Crystal & Space group & System & experimental value & Method & V/N [Å3/atom] \\
\hline
trigonal In$_2$Al$_4$N$_5$Sb & P3m1, trigonal & - & - & r²SCAN & 14.4 \\
In5SiS4 & I4/m & - & - & PET-OMAD-S (machine-learned potential) & 21.5 \\
hexagonal titanium carbide TiC & P6$_3$/mmc, hexagonal & P = 4 GPa & TiC (Fm-3m) at ambient pressure: volume = 10.13 Å³/atom (diffraction) & rMS-RPBEl & 10.7 \\
ZrSeTe & P21/m & at 2 GPa & - & rev-vdW-DF2 & 26.3 \\
monoclinic La$_2$CoSiGe & Cm, monoclinic & ε_[100] = -0.8%, uniaxial & - & GGA-PBEsol & 21.8 \\
rhombohedral intermetallic Ta$_6$Nb$_6$PdPt$_3$ & R3, rhombohedral & - & - & GGA-PBEsol & 16.9 \\
orthorhombic tungsten arsenide WAs & Cmcm, orthorhombic & +3% (001) biaxial strain & - & PET-OMAD-S (machine-learned potential) & 15.9 \\
tetragonal intermetallic TiAl$_2$ & I4$_1$/amd, tetragonal & P = 15 GPa & TiAl2 (Cmmm) at ambient pressure: volume = 16.09 Å³/atom (diffraction) & r²SCAN & 14.1 \\
tetragonal palladium copper phosphide Pd$_5$CuP & P4/mmm, tetragonal & - & - & LDA & 13.8 \\
orthorhombic ZrTiTa$_2$Si$_4$Ge$_4$ & Pmm2, orthorhombic & - & - & MACE-MPA-0 (machine-learned potential) & 16.7 \\
trigonal Ga$_4$Al$_4$Se$_7$S & P3m1, trigonal & +1.5% (0001) biaxial strain & - & rVV10 & 25.8 \\
orthorhombic intermetallic Ru$_3$Pd$_3$Al$_5$Sn & Cmm2, orthorhombic & +1% (001) biaxial strain & - & GGA-PBEsol & 14.3 \\
tetragonal SnGeSi$_6$ & I$\bar{4}$, tetragonal & +1.2% (100) biaxial strain & - & HSE & 22.2 \\
Ir4Mn & C2/m & at 4 GPa & - & PET-OMat-S (machine-learned potential) & 13.9 \\
CsInBr3 & R-3 & - & - & SevenNet-l3i5 (machine-learned potential) & 39.6 \\
trigonal Nb$_3$TiSi$_2$Sn$_2$ & P3m1, trigonal & - & - & PET-OMAD-S (machine-learned potential) & 18.6 \\